DFT results

* TiZrN2 [C2/m, no. 12]: DFT (r2SCAN) electronic density of states near the Fermi level (within about 0.4 eV) 0.397 states/eV per atom
* Al4CdPt [C2/m, no. 12]: PET-OMat-S (machine-learned potential) cell volume per atom 19 Å^3/atom
* zinc-blende CdSe [F-43m], neutral Se interstitial, 32-atom cell, Cd-rich: PET-OMat-S (machine-learned potential) formation enthalpy 2.7 eV
* VTi3O8 [Cm, no. 8]: DFT (PBEsol) cell volume per atom 12 Å^3/atom
* TiHf2NbO8 [C2/m]: DFT (PBE) largest single-site spin moment (m_max) 0.536 μ_B
* KFe2As2 [I4/mmm], (101) surface, 7.1 Å film: DFT (PBE) electronic density of states near the Fermi level (within about 0.2 eV) 0.736 states/eV per atom, spin polarization around the Fermi energy -51.57 %, largest single-site spin moment (m_max) 2.199 μ_B
* Zn2GaAlIn2O8 [R3m, no. 160]: DFT (PBE) enthalpy of formation -1.8 eV/atom
* TaS2 [R-3m, no. 166]: rVV10 (remark: doubtful: it includes the strain energy of another functional's geometry) enthalpy of formation -1.1 eV/atom [experimental value: TaS2 (P63/mmc): formation enthalpy = -354 kJ/mol (powder, Kubaschewski's thermochemical tables)]
* VNb2N3(100) slab [Pmn21, no. 31], t_film = 8.7 Å: DFT (PBE) mean NN distance 2.081 angstrom, geometric slab thickness excluding atomic radii 7.213 angstrom, min. internuclear distance 1.937 angstrom
* CsCNS [Pnma]: HSE03 calculated widest DOS gap near the Fermi level EF 5.170 eV, calculated E_LUMO − E_HOMO 5.170 eV
* Ca2F3Cl [R3m]: PET-MAD-S 1.6 (machine-learned potential) C44 24.03 GPa
* ZrBeSi [P63/mmc], (11-20) surface, 7.4 Å film: DFT (PBEsol) specific surface energy 2.5 J/m²
* GaAlTeSe, two-dimensional crystal: DFT (PBE) maximum zone-centre phonon frequency ω_max of the modelled cell 375.5 cm^-1
* TiCuAl4 [I4/mmm], Ge substituting for Al, 25% Ge: DFT (PBE) (remark: doubtful) electronic density of states near the Fermi level (within about 0.4 eV) 0.423 states/eV per atom
* TiZrSi4(001) slab [P2/c, no. 13], t_film = 8.5 Å: DFT (PBEsol) electronic density of states near the Fermi level (within about 0.2 eV) 0.555 states/eV per atom
* chalcopyrite SnZnSb2, Au incorporated on the Zn sublattice, substituted fraction x = 1/8: DFT (PBEsol) calculated E_LUMO − E_HOMO 0.000 eV
* Al6As3SbP2 [Cm], (010) surface, 12.1 Å film: DFT (PBE) IP 4.9 eV
* Ni3Fe5B4 [Pm, no. 6]: DFT (PBE) magnetic moment 0.9 μ_B/atom
* MoTa5C6(100) slab [C2/m, no. 12], t_film = 14.1 Å: DFT (r2SCAN) (remark: doubtful: it includes the strain energy of another functional's geometry) specific surface energy 3.2 J/m²
* ZnCdSeTe(11-20) slab [R3m, no. 160], t_film = 8.6 Å: HSE06@PBE IP 6.0 eV
* PbYPS(110) slab [P4/mmm, no. 123], t_film = 11.5 Å: DFT (PBE) (remark: doubtful: it includes the strain energy of another functional's geometry) specific surface energy 0.4 J/m²
* molybdite (MoO3), two-dimensional crystal, 2 ML: vdW-DF-C09 IP 8.3 eV [experimental value: MoO3 (Pnma): ionisation energy = 9.5 eV]
* TiSnPb2O6(100) slab [I4/m, no. 87], t_film = 11.4 Å: DFT (LDA) IP 6.3 eV
* NbAs(110) slab [I41md, no. 109], t_film = 8.5 Å: PET-OMAD-S+D3(BJ) (machine-learned potential) specific surface energy 2.8 J/m²
* AlYSc2O6 [Cm, no. 8], neutral Y on the Sc site (site 1 of 2), 30 atoms per supercell: DFT (PBEsol) mean outward NN displacement Δr around the defect 0.089 angstrom, largest displacement of a host atom 0.203 angstrom
* NaLuS2 [R-3m], (11-20) surface, 7.6 Å film: DFT (LDA) CBM depth below vacuum 2.9 eV
* Co12Ir3Pd [P-6m2, no. 187]: DFT (PBEsol) cell volume per atom 12 Å^3/atom
* Li2AgNaH8N4 [C2, no. 5]: DFT (PBEsol) average nearest-neighbor distance around Na (CN = 15) 2.699 angstrom, average nearest-neighbor distance around Ag (CN = 15) 2.662 angstrom
* ZrHfSi2, thin (100)-oriented layer, ≈11-Å-thick layer, indices in the ordered crystal's lattice basis: DFT (r2SCAN) calculated band gap 0.0 eV
* TiCu4S4(001) slab [I-42m, no. 121], t_film = 20.9 Å: PET-OMAD-S+D3(BJ) (machine-learned potential) specific surface energy 0.7 J/m²
* CuH [P63mc, no. 186], neutral interstitial O, 48-atom simulation cell, Cu-rich chemical potentials: MACE-MPA-0 (machine-learned potential) formation enthalpy -0.6 eV
* MoWSTe3 [P3m1, no. 156], neutral vacant Te site (site 1 of 3), +2.4% biaxial strain in the (0001) plane of the ordered structure, 24-atom supercell, referenced to the pure elements: SevenNet-0 (machine-learned potential) (remark: doubtful: it includes the strain energy of another functional's geometry) formation enthalpy 1.9 eV